DFT results

Task: estimate the r2SCAN result for the $\mathrm{Bi_{Te}}$ defect (next to 3 Cd and 1 Mn) in Cd$_{3}$MnTe$_{4}$ in Pmm2 (1 out of 16).
Answer: substitution energy 2.0 eV

Task: estimate the HSEsol result for the (0001) facet of hexagonal sodium bismuthide in P6$_{3}$/mmc (9.6 Å slab).
Answer: calculated E$_{g}$ 0.5 eV
Measurements on Na3Bi (P63/mmc) find a band gap of 0.3 eV (film, 2 layers, 5 K, scanning tunnelling spectroscopy).